{"compound": "AlN", "space_group": "Fm-3m", "experiment": "AlN (F-43m): highest zone-centre phonon = 646 cm⁻¹ (film, infrared spectroscopic ellipsometry)", "method": "PBE+D3", "remark": "without LO-TO splitting", "highest zone-center phonon [cm-1]": 463}
{"compound": "Al2 Ga1 N4 Sc1", "space_group": "#156", "method": "PET-OMat-S (machine-learned potential)", "remark": "without LO-TO splitting", "highest zone-center phonon [cm-1]": 765}
{"compound": "RuFe3Si4", "space_group": "R3", "method": "PET-OMat-S (machine-learned potential)", "remark": "without LO-TO splitting", "highest zone-center phonon [cm-1]": 457}
{"compound": "BC8 Si", "system": "(001)-plane biaxial strain: +3%", "experiment": "unstrained Si (diamond, Fd-3m): highest zone-centre phonon = 520.2 cm⁻¹ (single crystal, 298 K, Raman scattering)", "method": "PBE", "remark": "without LO-TO splitting", "highest zone-center phonon [cm-1]": 420}
{"compound": "Cd6 S1 Te5", "space_group": "#115", "method": "Stillinger-Weber (force field)", "remark": "without LO-TO splitting", "highest zone-center phonon [cm-1]": 352}
{"compound": "Si2 Ti1", "space_group": "#225", "method": "PBEsol", "remark": "without LO-TO splitting", "highest zone-center phonon [cm-1]": 310}
{"compound": "MgZn3O4", "space_group": "P3m1", "system": "-1.2% biaxial strain in the (11-20) plane", "method": "rigid-ion Morse (force field)", "remark": "without LO-TO splitting", "highest zone-center phonon [cm-1]": 681}
{"compound": "N8 Si3 Zr3", "space_group": "#146", "method": "PBE", "remark": "without LO-TO splitting", "highest zone-center phonon [cm-1]": 886}